When CsAsN2 (space group Fd-3m) is calculated with PET-OMat-S (machine-learned potential), the lowest Γ-point phonon frequency excluding acoustic modes (imaginary reported as negative) is -181.6 cm^-1. We ran revM06 on Ruddlesden–Popper Sr3Ti2O7 (space group I4/mmm) (-1.6% biaxial strain in the (001) plane) and found that its calculated VBM–CBM gap is 5.60 eV. Measurements on unstrained Sr3Ti2O7 (I4/mmm) find a band gap of 3.44 eV (powder, 295 K, diffuse reflectance). When GaAl5 (space group P-3m1) is calculated with DFT (LDA), the electronic DOS in a window of about ±0.2 eV centered on the Fermi energy is 0.383 states/eV per atom. When AgAlS$_2$ (space group P3m1, No. 156) (+3% (0001) biaxial strain) is calculated with DFT-r2SCAN, the strain energy E$_s$ is 15.63 meV atom⁻¹ and the mean biaxial stress (tension positive) is 4.326 GPa. When Ba$_3$Hf$_2$O$_9$Zr (space group Cmmm, No. 65) is calculated with DFT-HSE06, the E$_{form}$ is -3.45 eV per atom. We ran DFT-HSE06 on AgIn$_2$PSe$_2$ (space group I-4m2, No. 119) (+0.5% (001) biaxial strain) and found that its lowest Γ-point phonon frequency excluding acoustic modes (imaginary reported as negative) is 36.09 cm^-1. We ran PET-MAD-S 1.6 (machine-learned potential) on AgInZr$_2$ (space group Cmmm, No. 65) and found that its max. Γ phonon freq. (computed cell) is 183.1 cm^-1. When Ag$_2$CdGeSeTe$_3$ (space group Cm, No. 8) (under uniaxial strain of -1% in the [100] direction) is calculated with Hartree-Fock, the atomic volume is 34.7 Å³/atom. When AlInSe$_3$ (space group C2/m, No. 12) is calculated with SevenNet-l3i5+D3(BJ) (machine-learned potential), the bulk modulus B is 25 GPa. We ran DFT (LDA) on Ir$_3$PbSn$_2$ (space group R32, No. 155) and found that its electronic DOS in a window of about ±0.4 eV centered on the Fermi energy is 0.458 states/eV per atom. We ran PET-MAD-S 1.6 (machine-learned potential) on AsB$_4$NP$_2$ (space group Pm, No. 6) and found that its bulk modulus B is 179 GPa. When Ge8SnSi (space group Cm) is calculated with DFT-r2SCAN, the mean nearest-neighbour (NN) distance of silicon for a coordination number of 4 is 2.428 angstrom and the mean nearest-neighbour (NN) distance of tin for a coordination number of 4 is 2.608 angstrom. When IrPt$_3$Si$_2$ (space group P-4m2, No. 115) is calculated with DFT-r2SCAN, the electronic DOS in a window of about ±0.2 eV centered on the Fermi energy is 0.141 states/eV per atom, the G$_{Hill}$ is 96.22 GPa, the isotropic Young's modulus in the Voigt–Reuss–Hill (VRH) scheme is 255.2 GPa, the VRH Poisson's ratio is 0.326, the polycrystalline longitudinal sound velocity is 4.947 km/s and the v$_t$ (polycrystal) is 2.512 km/s. We ran HISS+SOC on AuCuGeHgS$_4$ (space group I-4, No. 82) and found that its atomic volume is 21.0 Å³/atom. We ran DFT-PBEsol on GePd$_6$Si$_2$ (space group P-62m, No. 189) and found that its unit-cell parameter a is 6.535 angstrom, its c-axis lattice parameter is 3.454 angstrom, its ρ is 9.974 g/cm3 and its average nearest-neighbour interatomic distance is 2.465 angstrom. We ran DFT-HSE06 on Mg$_2$O$_4$Sn (space group Cmc2$_1$, No. 36) (at p = 5 GPa) and found that its calculated VBM–CBM gap is 4.61 eV. When Heusler HfPd$_2$Sn (space group Fm-3m, No. 225) is calculated with DFT-r2SCAN (remark: without LO-TO splitting), the highest phonon wavenumber at q = 0 (without LO–TO splitting) is 144 cm^-1. We ran DFT-HSE06 on AuPtSn$_4$ (space group P4/mmm, No. 123) and found that its electronic DOS in a window of about ±0.2 eV centered on the Fermi energy is 0.385 states/eV per atom. We ran DFT-r2SCAN on In$_2$P$_2$Sr (space group R-3m, No. 166) and found that its elastic modulus C$_{13}$ is 30.57 GPa, its elastic modulus C$_{33}$ is 109.1 GPa, its elastic modulus C$_{44}$ is 35.04 GPa, its VRH Poisson's ratio is 0.230, its polycrystalline longitudinal sound velocity is 4.736 km/s and its v$_t$ (polycrystal) is 2.803 km/s. We ran DFT-r2SCAN on Mg6GaSn (space group Amm2) and found that its ρ is 3.209 g/cm3, its average nearest-neighbour interatomic distance is 3.078 angstrom, its unit-cell parameter a is 5.038 angstrom, its unit cell dimension b is 6.462 angstrom, its c-axis lattice parameter is 10.63 angstrom and its average nearest-neighbor distance at the 12-coordinate Ga site is 3.116 angstrom. We ran DFT-PBEsol on Ta3W2Ti (space group Cmm2) and found that its polycrystalline longitudinal sound velocity is 4.325 km/s, its v$_t$ (polycrystal) is 1.975 km/s and its Debye temperature from elastic wave velocities is 259.1 K. We ran DFT-PBEsol on rock-salt InSe (space group Fm-3m) (+2.25% biaxial strain in the (001) plane) (remark: doubtful: the k-mesh, or the interpolation on it, may be too coarse; without LO-TO splitting) and found that its highest phonon wavenumber at q = 0 (without LO–TO splitting) is 130 cm^-1. Measurements on unstrained InSe (gamma (layered), R3m) find a highest zone-centre phonon of 227 cm⁻¹ (Raman). When AsBrSr$_2$ (space group R-3m, No. 166) (+3.6% (0001) biaxial strain) is calculated with DFT-HSE06, the calculated minimum vertical band gap is 2.067 eV. We ran DFT-r2SCAN on SrPbHf2O6 (space group Imm2) (+2% uniaxial strain along [001], other dimensions held) (remark: without LO-TO splitting) and found that its highest phonon wavenumber at q = 0 (without LO–TO splitting) is 793 cm^-1. When SbScSe$_3$ (space group P2$_1$/m, No. 11) is calculated with HSE06+D3(BJ), the calculated VBM–CBM gap is 0.99 eV. We ran HISS on SSe$_2$Sr$_3$ (space group Immm, No. 71) and found that its calculated VBM–CBM gap is 3.52 eV. We ran PET-OMAD-S+D3(BJ) (machine-learned potential) on HfZrTiS6 (space group Cm) (+2.4% uniaxial strain along [010]) (remark: without LO-TO splitting) and found that its highest phonon wavenumber at q = 0 (without LO–TO splitting) is 351 cm^-1. We ran DFT-r2SCAN on Au$_4$V (space group I4/m, No. 87) (remark: not the ground state) and found that its lowest Γ-point phonon frequency excluding acoustic modes (imaginary reported as negative) is -115.1 cm^-1. We ran DFT (LDA) on K$_2$O$_6$SnTe (space group R3, No. 146) (remark: doubtful: it includes the strain energy of another functional's geometry) and found that its E$_{form}$ is -1.88 eV per atom. When Pb$_3$S$_4$Se$_2$Sn$_3$ (space group P3m1, No. 156) (+2% [0001] uniaxial strain, lateral dimensions fixed) is calculated with PET-OMat-S (machine-learned potential), the strain energy E$_s$ is 1.840 meV atom⁻¹ and the uniaxial stress σ (positive in tension) is 0.781 GPa. We ran DFT (LDA) on CuPt-ordered AlInP$_2$ (space group R3m, No. 160) (at p = 1 GPa) and found that its atomic volume is 22.2 Å³/atom. When InCu3O2 (space group P2) is calculated with DFT-r2SCAN, the E$_{form}$ is -0.49 eV per atom.